MoSiC2 in P63mc; PBEsol; density of states within about 0.2 eV of the Fermi level 0.343 states/eV per atom
Al3As2Sb in I-4m2, #119; PBEsol; lattice constant a 4.128 Å; lattice constant c 17.49 Å; density 3.929 g/cm³; mean distance to the nearest neighbour 2.505 Å; mean distance from Sb to its 4 nearest neighbours 2.619 Å
ordered CdS0.6Se0.4(0 1 0) slab in Cm, #8, 4.3 Å thin film; vdW-DF-cx; ionization energy 5.87 eV
HfNbS4 in P-3m1, Ta substituting for Hf, 1 in 4; PBE+D3(BJ); substitution energy 1.51 eV
cubic rubidium tetrahydroborate(0 0 1) slab in F-43m, #216, 10.4 Å thin film; PBEsol; electron affinity 0.65 eV
C14 Mg2Y in P63/mmc, #194; PBEsol; volume 25.3 Å³/atom; vs expt.: volume = 25.65 Å³/atom (diffraction)
fluorite-type cobalt disilicide(1 1 1) slab, 18.6 Å thin film; SevenNet-l3i5 (machine-learned potential); surface energy 1.33 J/m2
Sb2STe2 in R3m, #160, 2D form, number of layers: 2; PBEsol+D3(BJ) (remark: doubtful); ionization energy 4.10 eV
YZnPO in R-3m, (11-20) surface, 3.8 Å film; PBEsol; mean distance to the nearest neighbour 2.209 Å; distance between the film's outermost nuclei 2.329 Å; shortest distance between two atoms 2.097 Å
TiTaRu2 in P4/mmm, #123; PBEsol; lattice constant a 3.063 Å; lattice constant c 6.292 Å; density 12.13 g/cm³; mean distance to the nearest neighbour 2.658 Å; shortest distance between two atoms 2.639 Å
scandium orthoaluminate (ScAlO3) in R3c, #161; PBEsol; calculated widest gap near the Fermi level 4.756 eV; calculated gap between filled and empty levels 4.756 eV
CuRu3(1 1 1) slab in Pm-3m, #221, 8.6 Å thin film; PBE; net magnetic moment 0.34 μB/atom
tantalum(V) oxide (Ta2O5) in Cmmm, #65, Ge_Ta center, 1-in-12 doping, with +0.8% equibiaxial strain parallel to (001); PET-MAD-S 1.6 (machine-learned potential); substitution energy 6.50 eV
K4ZnP2 in R-3m, Sr substituting for K (10-fold site), 1 in 16; PBEsol; calculated widest gap near the Fermi level 0.906 eV; calculated gap between filled and empty levels 0.000 eV
cubic spinel zinc gallium oxide, Ga_Zn (q = 0) center, simulation box of 28 atoms; SCAN (remark: doubtful); net spin moment of the cell 0.222 μB; largest spin moment on one atom 0.048 μB
TaMoSe4 in P-6m2, #187, Cl_Se center (next to 3 Ta), on 1 of 16 sublattice sites; PBE+D3(BJ); substitution energy -0.99 eV